DFT results

With v2-sregTM, we obtain for the Sr-Au-Ag-Sn compound Sr2Au4AgSn3 [P-4m2] (ε_biax = +2% in the (001) plane, all other strains zero) a density of states N(E) averaged over approximately EF ± 0.2 eV of 0.369 states/eV per atom.
Calculations on Mn6FeGaC2 [Fm-3m] with DFT (r2SCAN) yield a density of states N(E) averaged over approximately EF ± 0.2 eV of 0.671 states/eV per atom, a spin polarization P close to the Fermi level of -30.28 % and a largest atomic spin magnetic moment of 3.225 Bohr magnetons.
With DFT (r2SCAN), we obtain for CrCo5Cu2 [I4/mmm] (remark: doubtful) a density of states N(E) averaged over approximately EF ± 0.2 eV of 0.697 states/eV per atom, a spin polarization P close to the Fermi level of -59.38 %, a Hill-averaged shear modulus GH of 51.56 GPa, a Young's modulus (Voigt–Reuss–Hill average) of 140.9 GPa, an elastic constant C11 of 204.7 GPa and an elastic constant C12 of 202.9 GPa.
Calculations on SrIrGe3 (strontium iridium germanide) [I4mm] (uniaxially strained by +0.75% along [110]) with optB88-vdW yield a density of states N(E) averaged over approximately EF ± 0.2 eV of 0.335 states/eV per atom.
Calculations on gamma-TiAl [P4/mmm] with SCAN+rVV10 yield a density of states N(E) averaged over approximately EF ± 0.2 eV of 0.781 states/eV per atom and an average band velocity magnitude at EF of 4.099 10⁵ m/s.
With DFT (r2SCAN), we obtain for B2 TiAu [Pm-3m] (P = 7.5 GPa) a density of states N(E) averaged over approximately EF ± 0.2 eV of 0.761 states/eV per atom, an average band velocity magnitude at EF of 3.622 10⁵ m/s, a spin polarization P close to the Fermi level of 18.85 % and a largest atomic spin magnetic moment of 0.804 Bohr magnetons. Measurements on TiAu (orthorhombic Pmma) at ambient pressure find an ordered moment of 0.15 μB (for Ti, neutron diffraction).
Calculations on the Mo-Ru-Cu compound MoRu4Cu [I422] (in the unit cell of MoCo4Cu) with DFT (r2SCAN) yield a density of states N(E) averaged over approximately EF ± 0.2 eV of 0.938 states/eV per atom.
With DFT-PBEsol, we obtain for the Ti-Ta-Co-Ag compound TiTaCo3Ag [R3m] (in the unit cell of TiTaCo3Cu) a density of states N(E) averaged over approximately EF ± 0.2 eV of 1.200 states/eV per atom.